Simulation summary

Calculations on BiSc2N3 in Immm with revPBE yield a theoretical smallest valence-to-conduction band gap at the same k-point of 1.141 eV.
Calculations on ordered In0.4Ga0.6P0.4As0.6 in Cm with HSE06@PBE yield a theoretical smallest valence-to-conduction band gap at the same k-point of 1.216 eV.
With HSE06@PBE, we obtain for InBAsP in Pmn21 a theoretical smallest valence-to-conduction band gap at the same k-point of 0.821 eV.
Calculations on sinoite (Si2N2O) (under uniaxial strain of -1% in the [100] direction) with PBE yield a theoretical smallest valence-to-conduction band gap at the same k-point of 4.993 eV.
Calculations on LuH3O3 in P63 (+3% biaxial strain in the (11-20) plane) with PBE yield a theoretical smallest valence-to-conduction band gap at the same k-point of 4.118 eV.
With vdW-DF-cx, we obtain for BaTiO3 in Amm2 (+1.2% biaxial strain in the (001) plane) a theoretical smallest valence-to-conduction band gap at the same k-point of 2.400 eV. When unstrained BaTiO3 (P4mm) is measured, the smallest direct gap is 3.05 eV (298 K, optical absorption).
Calculations on CdSnO3 in R32 (under uniaxial strain of +2.25% in the [1-100] direction) with HSE06@PBE yield a theoretical smallest valence-to-conduction band gap at the same k-point of 2.069 eV. Experimentally, unstrained CdSnO3 (Pnma) has an optical gap of 3.0 eV (at an unstated temperature).
Calculations on SbPO5 in C2/c with optB88-vdW yield a theoretical smallest valence-to-conduction band gap at the same k-point of 2.996 eV.
With PBE+D3, we obtain for K2AgGaF6 in Fm-3m a theoretical smallest valence-to-conduction band gap at the same k-point of 2.143 eV.
Calculations on In2GaAsSb2 in Pmn21 (+2.4% uniaxial strain along [100]) with LDA (remark: doubtful: the gap is so narrow that the bands may be crossed or inverted) yield a theoretical smallest valence-to-conduction band gap at the same k-point of 0.024 eV.
Calculations on ZrGe3Si2N8 in Pm with PBEsol yield a theoretical smallest valence-to-conduction band gap at the same k-point of 2.165 eV.
Calculations on chalcopyrite BeGeP2 (under uniaxial strain of +1.5% in the [001] direction) with SCAN yield a theoretical smallest valence-to-conduction band gap at the same k-point of 1.593 eV.
With GW (G0W0@LDA), we obtain for rock-salt BaS in Fm-3m a theoretical smallest valence-to-conduction band gap at the same k-point of 3.776 eV. As measured, it has a smallest direct gap of 3.94 eV (NaCl structure, 2 K, at X).
With r²SCAN, we obtain for ordered Cd2Sn0.5Si0.5O4 in I-4 (under uniaxial strain of -0.75% in the [001] direction) a theoretical smallest valence-to-conduction band gap at the same k-point of 1.499 eV.
With optB86b-vdW, we obtain for Na3InF6 in Fm-3m (under 20 GPa) a theoretical smallest valence-to-conduction band gap at the same k-point of 5.541 eV.
With HSE06@PBE, we obtain for a 2D form of HfSe2 (uniaxial ΔL/L0 = +1.6% along the in-plane direction orthogonal to a shortest lattice vector) a theoretical smallest valence-to-conduction band gap at the same k-point of 2.239 eV.
Calculations on half-Heusler TiPtGe in F-43m (+0.8% (001) biaxial strain) with GW (G0W0@PBEsol) yield a theoretical smallest valence-to-conduction band gap at the same k-point of 2.153 eV.
Calculations on a sheet of In2Ga2SeSTe2 with HSE06+D3(BJ) yield a theoretical smallest valence-to-conduction band gap at the same k-point of 2.328 eV.
With HSE06@PBE, we obtain for a 2D form of Bi2Sb4Se6Te3 (isotropic in-plane strain of -1.2%) a theoretical smallest valence-to-conduction band gap at the same k-point of 1.557 eV.
Calculations on ordered Ga0.75Al0.25N in P3m1 with GLLB-SC yield a theoretical smallest valence-to-conduction band gap at the same k-point of 3.779 eV. Experiment gives Ga0.75Al0.25N (alloy, P63mc) a band gap of 3.95 eV (film, 106 nm, 300 K, spectroscopic ellipsometry).
With HSE06@PBE, we obtain for Li3Ta2NbO9 in P-3m1 a theoretical smallest valence-to-conduction band gap at the same k-point of 3.961 eV.
Calculations on CdGa2GeN4 in I-4 (-1.5% (001) biaxial strain) with HSE06@PBE yield a theoretical smallest valence-to-conduction band gap at the same k-point of 2.135 eV.
With HSE06@PBE, we obtain for Rb3Au3Sb2 in R-3m (under uniaxial strain of -0.75% in the [0001] direction) a theoretical smallest valence-to-conduction band gap at the same k-point of 1.647 eV.
Calculations on GeSc2SeTe3 in Imm2 (-1.6% uniaxial strain along [010]) with r²SCAN yield a theoretical smallest valence-to-conduction band gap at the same k-point of 0.531 eV.
Calculations on ordered In0.75Ga0.25Te0.25Se0.75 in P3m1 (under 0.5 GPa) with PBE+D3(BJ) (remark: doubtful: the gap is so narrow that the bands may be crossed or inverted) yield a theoretical smallest valence-to-conduction band gap at the same k-point of 0.114 eV.
With HSE06@PBE, we obtain for HfSnGe2O8 in I-4 (uniaxial [001] strain of +1.6%, laterally clamped) a theoretical smallest valence-to-conduction band gap at the same k-point of 4.046 eV.
Calculations on HfSiO4 in Fmmm with PBEsol yield a theoretical smallest valence-to-conduction band gap at the same k-point of 4.393 eV.
Calculations on NaGaSe2 in I4/mcm (on the lattice of NaGaTe2) with HSE06@PBE yield a theoretical smallest valence-to-conduction band gap at the same k-point of 2.270 eV.
Calculations on SnGe3Si2N8 in Pm (+1.5% shear strain between [010] and [001]) with LAK yield a theoretical smallest valence-to-conduction band gap at the same k-point of 2.815 eV.
Calculations on In3Ga2AlN6 in Cm with HSE06@PBE yield a theoretical smallest valence-to-conduction band gap at the same k-point of 1.538 eV.
Calculations on B8N7P in Cm with RPBE yield a theoretical smallest valence-to-conduction band gap at the same k-point of 0.960 eV.
With revTPSS, we obtain for a sheet of Si2AsP a theoretical smallest valence-to-conduction band gap at the same k-point of 1.839 eV.